Task: estimate the HSE06 result for W₂P₃ (P-6m2, no. 187).
Answer: C33 502.7 GPa, C44 111.9 GPa, Poisson's ratio (Hill) 0.272, vL (polycrystal) 5.963 km/s, shear sound speed (polycrystalline) 3.338 km/s and Debye temperature from elastic constants 444.4 K

Task: estimate the HISS result for iron(II) sulfide (FeS) (P4/nmm, no. 129) (ε_[100] = -2%, uniaxial).
Answer: calculated energy band gap 0.00 eV
Experimentally, unstrained FeS (phase not stated) has a band gap of 0.1 eV.

Q: What does rMS-RPBEl give for Zr₄CdAg (P4/mmm, no. 123)?
A: The V/N is 21.9 Å^3/atom.

Task: estimate the PET-MAD-S 1.6+D3(BJ) (machine-learned potential) result for NO2 (Im-3) (at 2 GPa).
Answer: V/N 11.4 Å^3/atom
Measurements on NO2 (Im-3) at ambient pressure find a volume of 12.94 Å³/atom (100 K, diffraction).

Q: What does PBEsol+SOC give for A15 V₃Au (remark: doubtful: the average over energy may be far from the value at the Fermi level itself, and can even change the other way)?
A: The N(E) within ~0.2 eV of EF is 1.788 states/eV per atom.

Task: estimate the r²SCAN result for K₂LiInF₆ (Fm-3m, no. 225).
Answer: V/N 13.8 Å^3/atom

Task: estimate the PBEsol result for Ga2AlSbAs2 (C222) (remark: doubtful: the cell and its end members may not have kept one structure).
Answer: mixing energy relative to Ga₂AlSb₃ and Ga₂AlAs₃ in the F222 structure 27.25 meV atom⁻¹

Task: estimate the PBEsol result for MgCdHg₄Te₆ (P3m1, no. 156) (remark: without LO-TO splitting).
Answer: highest phonon wavenumber at q = 0 (without LO–TO splitting) 253 cm^-1

Task: estimate the N12 result for Co₂Fe₃ (C2/m, no. 12).
Answer: magnetization M 2.17 μ_B/atom

Q: What does HSE06 give for ZrSiC₂ (P6₃mc, no. 186) ((0001) in-plane biaxial strain of -2.25%)?
A: The calculated energy band gap is 1.44 eV.

Q: What does SCAN give for NiFe2ZnN (P4/mmm)?
A: The magnetization M is 1.01 μ_B/atom.

Q: What does PBEsol give for Ga₅P₂As₂Sb (Imm2, no. 44)?
A: The enthalpy of formation is -0.28 eV per atom.